PBEsol gives VWC2 (P-6m2) (+6.75% shear strain between [1-100] and [0001]) an average nearest-neighbour interatomic distance of 2.036 angstrom, a distance from vanadium to the closest atom in its first coordination shell of 2.035 angstrom and a distance from vanadium to the furthest atom in its first coordination sphere of 2.082 angstrom. PET-OMat-S (machine-learned potential) predicts that CaPtGa intermetallic (Pnma, No. 62) ([100] axis strained uniaxially by +2%) has a cell volume per atom of 20.6 Å^3/atom. Measurements on unstrained CaPtGa (Pnma) find a volume of 20.14 Å³/atom (diffraction). SevenNet-0 (machine-learned potential) predicts that ordered In$_{0.75}$Ga$_{0.25}$As (P$\bar{4}$3m, No. 215) has a G$_H$ of 20.08 GPa, an aggregate Young's modulus Y (VRH) of 52.55 GPa, a C11 of 67.31 GPa, a C12 of 34.99 GPa, a C44 of 23.21 GPa and a Voigt-Reuss-Hill Poisson ratio ν$_{VRH}$ of 0.309. SevenNet-0 (machine-learned potential) predicts that rock salt AgCl has a G$_H$ of 2.28 GPa, an aggregate Young's modulus Y (VRH) of 6.72 GPa, a C11 of 41.78 GPa, a C12 of 38.46 GPa, a C44 of 2.83 GPa and a Voigt-Reuss-Hill Poisson ratio ν$_{VRH}$ of 0.472. When it is measured, the shear modulus is 8.1 GPa (rocksalt), the Young's modulus is 20 GPa, the C11 is 60 GPa (single crystal, 298 K), the C12 is 36.2 GPa (NaCl type, single crystal, 298 K), the C44 is 6.892 GPa (single crystal, 20 K, ultrasonic) and the Poisson's ratio is 0.415 (rock salt, 293 K, Hill average of single-crystal constants, ultrasonic pulse). PBEsol predicts that Ta$_4$AlC$_3$ MAX phase has a N(E) within ~0.4 eV of E$_F$ of 0.292 states/eV per atom. PBE predicts that Sr2SeSO6 (Pm) (remark: doubtful: it includes the strain energy of another functional's geometry) has a ΔE$_f$ of -2.00 eV/atom. PBE gives cobalt silver indium antimonide (CoAgInSb) (Pmn2$_1$, No. 31) a ΔE$_f$ of 0.11 eV/atom. PBE gives YScAlN3 (P3m1) an electron effective mass of 0.29 m₀.